| compound | space group | system | theory | remark | result | experiment |
|---|---|---|---|---|---|---|
| praseodymium oxytelluride | I4/mmm, tetragonal | - | HSE06 | 4f levels left out | computed band gap 2.41 eV | band gap 2.6 eV (powder, diffuse reflectance) |
| RhMgTe | F-43m, cubic | - | r²SCAN | - | phonon-limited resistivity at 300 K along the best direction in r2SCAN 21.32 μΩ cm; ratio of the highest to the lowest resistivity by direction in r2SCAN 1; phonon-limited resistivity at 77 K by Ziman's formula in r2SCAN 3.98 μΩ cm; rise of the phonon-limited resistivity with temperature at 300 K in r2SCAN 0.351 % per K; Drude lifetime of the electrons at 300 K in r2SCAN 8.8 fs; plasma energy in r2SCAN 5.11 eV | - |
| thorium diselenide | P4/n, tetragonal | - | HSE06 | - | computed band gap 1.53 eV | - |
| K2Rb2I | P4/mmm, tetragonal | - | r2SCAN+rVV10 | - | formation energy -0.67 eV/atom | - |
| Ga2CuLiTe4 | I-4, tetragonal | - | r²SCAN | - | electronic permittivity by r2SCAN 8.83 | - |
| Bi2Si2O7 | C2/m | - | BEEF-vdW | - | volume 14.5 Å³/atom | - |
| K2AgSb | R3m | - | r2SCAN+rVV10 | - | density 4.18 g/cm³; energy above competing phases 95 meV/atom; cohesive energy 2.34 eV/atom | - |
| BeCaSiH | P4/nmm, tetragonal | - | r²SCAN | - | volume 14.4 Å³/atom | - |
| potassium hexafluorobismuthate | Fm-3m, cubic | - | r²SCAN | - | magnetic moment 0.00 μB/atom | - |
| rubidium dihydrogen phosphite | P1, triclinic | - | HSE06 | - | formation energy -1.68 eV/atom | - |
| InCa2Te2I3 | P3m1, trigonal | - | r2SCAN+rVV10 | - | electron effective mass 0.26 m_e | - |
| SnPtLu | Pnma, orthorhombic | element: Sn | PBEsol, harmonic | - | lowest optical phonon at Γ (negative if imaginary) by PBEsol 47 cm⁻¹; highest phonon at Γ without the LO shift by PBEsol 200 cm⁻¹; lowest phonon among the waves that double the cell (negative if imaginary) by PBEsol 33 cm⁻¹; most imaginary phonon (negative, or 0 if there is none) by PBEsol 0 cm⁻¹; top of the phonon spectrum by PBEsol 201 cm⁻¹; mean phonon frequency by PBEsol 110 cm⁻¹ | - |
| half-Heusler RhZrSb | - | - | HSE06 | - | computed least direct gap 2.49 eV | - |
| Pd3InH | Pm-3m | - | PBEsol | - | resistivity at 300 K of a square wire 8 nm wide 62.7 μΩ cm | - |
| Na2TmTl5 | P4/mmm | - | PET-OMat, Reuss's bound at 300 K (on a structure that the potential relaxed and DFT didn't) | - | Reuss bulk modulus at 300 K by a learned potential 29 GPa | - |
| NbPbS2 | P-6m2, hexagonal | - | anisotropic Eliashberg theory in PBEsol, with spin-orbit coupling | - | superconducting temperature by anisotropic Eliashberg theory, with spin-orbit coupling 0.9 K | - |